| crystal | symmetry | system | functional | remark | result | expt. |
|---|---|---|---|---|---|---|
| CsInMoWO$_8$ | P3m1 | neutral Cs self-interstitial, 36-atom supercell | PBE0 | - | calculated largest energy gap near the Fermi level 4.568 eV; calculated HOMO-LUMO energy gap ΔE$_{HL}$ 1.491 eV; total magnetization of the cell 1 μ_B; largest local spin magnetic moment μ$_{spin}$ 0.154 μ_B | - |
| Sn$_2$PtS$_3$Se$_3$ | Cm | neutral Pt monovacancy, 36-atom supercell | rVV10 | doubtful: it relaxed to a cell whose proportions differ from the given one's by over 8% | calculated largest energy gap near the Fermi level 0.425 eV; calculated HOMO-LUMO energy gap ΔE$_{HL}$ 0.000 eV | - |
| WMoS3Se | Pm | P substituting for Se (next to 2 Mo and 1 W), 1 in 4 | PBE+D3(BJ) | - | calculated largest energy gap near the Fermi level 0.462 eV; calculated HOMO-LUMO energy gap ΔE$_{HL}$ 0.000 eV | - |
| Ge$_4$S$_2$SeTe | Pm | N incorporated on the S sublattice (site 2 of 2), with 25% nitrogen | r²SCAN+rVV10 | - | calculated largest energy gap near the Fermi level 0.674 eV; calculated HOMO-LUMO energy gap ΔE$_{HL}$ 0.000 eV | - |
| BiSbSe$_3$ | - | two-dimensional crystal | BLYP+D3 | - | calculated largest energy gap near the Fermi level 0.831 eV; calculated HOMO-LUMO energy gap ΔE$_{HL}$ 0.831 eV | - |
| Ge3Si3N8 | C2 | neutral O interstitial, 28-atom cell | MS2 | - | calculated largest energy gap near the Fermi level 2.709 eV; calculated HOMO-LUMO energy gap ΔE$_{HL}$ 2.709 eV | - |
| ZnSiO$_3$ | P$\bar{1}$ | - | GGA-PBEsol | - | calculated largest energy gap near the Fermi level 2.998 eV; calculated HOMO-LUMO energy gap ΔE$_{HL}$ 2.998 eV | - |
| ordered Sc$_{0.5}$Ga$_{0.5}$N | R$\bar{3}$m | - | DFT-LDA | - | calculated largest energy gap near the Fermi level 1.365 eV; calculated HOMO-LUMO energy gap ΔE$_{HL}$ 1.365 eV | - |
| SnSi4C5 | Cm | neutral C vacancy (site 1 of 5), 30-atom cell | HSE06+D3(BJ) | doubtful: the moment doesn't fit the electron count, so bands are partly filled on this k-mesh | calculated largest energy gap near the Fermi level 1.199 eV; calculated HOMO-LUMO energy gap ΔE$_{HL}$ 0.000 eV; total magnetization of the cell 1.5 μ_B; largest local spin magnetic moment μ$_{spin}$ 0.186 μ_B | - |
| monoclinic Al2 Ga1 In1 O6 | No. 8 | $\mathrm{Pb_{In}}$ defect, 1 of 4 replaced | PBEsol0 | - | calculated largest energy gap near the Fermi level 1.593 eV; calculated HOMO-LUMO energy gap ΔE$_{HL}$ 1.549 eV; total magnetization of the cell 1 μ_B; largest local spin magnetic moment μ$_{spin}$ 0.283 μ_B | - |
| ordered W$_{0.5}$Mo$_{0.5}$S$_2$ | - | two-dimensional crystal | r2SCAN meta-GGA | - | calculated largest energy gap near the Fermi level 1.759 eV; calculated HOMO-LUMO energy gap ΔE$_{HL}$ 1.759 eV | - |
| WMoSeTe3 | P3m1 | As substituting for Te (site 2 of 3), 1 in 12 | PBE0 | - | calculated largest energy gap near the Fermi level 0.609 eV; calculated HOMO-LUMO energy gap ΔE$_{HL}$ 0.000 eV | - |
| WMoS$_3$Te | P3m1 | - | PBE+D3(BJ) | - | calculated largest energy gap near the Fermi level 0.226 eV; calculated HOMO-LUMO energy gap ΔE$_{HL}$ 0.226 eV | - |
| rock-salt ScN | - | - | r²SCANh | - | calculated largest energy gap near the Fermi level 0.935 eV; calculated HOMO-LUMO energy gap ΔE$_{HL}$ 0.935 eV | band gap 0.9 eV |
| InGaAl2N4 | P-42m | neutral In vacancy, 32-atom cell | PBE0@PBE | doubtful | calculated largest energy gap near the Fermi level 1.640 eV; calculated HOMO-LUMO energy gap ΔE$_{HL}$ 1.640 eV | - |
| GeSiO4 | Cmmm | under +1% of biaxial strain in the (001) plane ({001} on the underlying tetragonal axes) | PBEsol+D3 | - | calculated largest energy gap near the Fermi level 2.828 eV; calculated HOMO-LUMO energy gap ΔE$_{HL}$ 2.828 eV | - |
| GeSi$_2$ | Pm | - | PBE0 | - | calculated largest energy gap near the Fermi level 1.807 eV; calculated HOMO-LUMO energy gap ΔE$_{HL}$ 1.807 eV | - |
| calcite-type AlBO$_3$ | - | Pb incorporated on the Al sublattice, 1 out of 8 | HSE06@PBE | - | calculated largest energy gap near the Fermi level 4.511 eV; calculated HOMO-LUMO energy gap ΔE$_{HL}$ 1.092 eV; total magnetization of the cell 0.992 μ_B; largest local spin magnetic moment μ$_{spin}$ 0.277 μ_B | - |
| Ga2AlN3 | Cm | neutral N vacancy (site 3 of 6), 36-atom cell | r²SCAN+D4 | - | calculated largest energy gap near the Fermi level 2.214 eV; calculated HOMO-LUMO energy gap ΔE$_{HL}$ 0.000 eV | Ga2AlN3 (alloy, P63mc): band gap 4.09 eV (film, photoluminescence peak) |
| InGa$_2$N$_3$ | P3m1 | neutral In monovacancy (site 2 of 2), 36-atom supercell | PBE0 | doubtful: the step to a band edge, which was taken from another method's bands, may not hold here | calculated largest energy gap near the Fermi level 1.107 eV; calculated HOMO-LUMO energy gap ΔE$_{HL}$ 1.107 eV | - |
| chalcopyrite ZnGeP$_2$ | I$\bar{4}$2d | - | GGA-PBE | - | calculated largest energy gap near the Fermi level 1.230 eV; calculated HOMO-LUMO energy gap ΔE$_{HL}$ 1.230 eV | band gap 2.0 eV (single crystal, absorption edge and electroreflectance) |
| ordered CdSe$_{0.5}$Te$_{0.5}$ | P3m1 | neutral Te monovacancy, 36-atom supercell | GGA-PBE | - | calculated largest energy gap near the Fermi level 0.631 eV; calculated HOMO-LUMO energy gap ΔE$_{HL}$ 0.631 eV | - |
| GeBi$_2$Te$_4$ | R$\bar{3}$m | Sb incorporated on the Bi sublattice, 1 out of 8 | HSEsol | - | calculated largest energy gap near the Fermi level 0.775 eV; calculated HOMO-LUMO energy gap ΔE$_{HL}$ 0.775 eV | undoped GeBi2Te4 (trigonal, R-3m): band gap 0.19 eV |
| CdZn5S6 | P3m1 | - | HSE06 hybrid DFT | - | calculated largest energy gap near the Fermi level 2.663 eV; calculated HOMO-LUMO energy gap ΔE$_{HL}$ 2.663 eV | - |
| MgCuO2 | P21/m | - | rev-vdW-DF2 | - | calculated largest energy gap near the Fermi level 1.059 eV; calculated HOMO-LUMO energy gap ΔE$_{HL}$ 0.000 eV | - |
| Na$_6$MnTe$_4$ | P6$_3$mc | Sb incorporated on the Te sublattice (7-fold site), with 12.5% antimony | HSEsol | - | calculated largest energy gap near the Fermi level 1.277 eV; calculated HOMO-LUMO energy gap ΔE$_{HL}$ 0.469 eV; total magnetization of the cell 9 μ_B; largest local spin magnetic moment μ$_{spin}$ 4.380 μ_B | - |
| ordered Ga$_{0.75}$Al$_{0.25}$As | I$\bar{4}$2m | - | HSE06@PBE | - | calculated largest energy gap near the Fermi level 1.496 eV; calculated HOMO-LUMO energy gap ΔE$_{HL}$ 1.496 eV | Ga0.75Al0.25As (alloy, F-43m): band gap 1.81 eV (film, 300 K, direct, reflectivity) |
| ordered W$_{0.25}$Mo$_{0.75}$Se$_2$ | P$\bar{6}$m2 | neutral Se monovacancy (site 1 of 4), 36-atom supercell | GFN1-xTB (tight binding) | - | calculated largest energy gap near the Fermi level 0.498 eV; calculated HOMO-LUMO energy gap ΔE$_{HL}$ 0.498 eV | - |
| CaTe$_2$ | Pa$\bar{3}$ | As incorporated on the Te sublattice, 1 out of 16 | GGA-PBE | - | calculated largest energy gap near the Fermi level 1.210 eV; calculated HOMO-LUMO energy gap ΔE$_{HL}$ 0.000 eV | - |
| ordered Ge$_{0.5}$Si$_{2.5}$N$_4$ | I$\bar{4}$ | O incorporated on the N sublattice (next to 1 Ge and 2 Si), 1 out of 16 | PBE+D3(BJ) | - | calculated largest energy gap near the Fermi level 1.849 eV; calculated HOMO-LUMO energy gap ΔE$_{HL}$ 0.000 eV | - |
| rooseveltite (BiAsO$_4$) | - | neutral O monovacancy (site 3 of 4), 24-atom supercell | HSE06@PBE | - | calculated largest energy gap near the Fermi level 4.372 eV; calculated HOMO-LUMO energy gap ΔE$_{HL}$ 4.372 eV | - |
| β-Ga$_2$O$_3$ | C2/m | neutral Ga monovacancy (4-fold site), 30-atom supercell | r²SCAN+rVV10 | - | calculated largest energy gap near the Fermi level 1.746 eV; calculated HOMO-LUMO energy gap ΔE$_{HL}$ 0.597 eV | undoped Ga2O3 (β, C2/m): band gap 5.0 eV |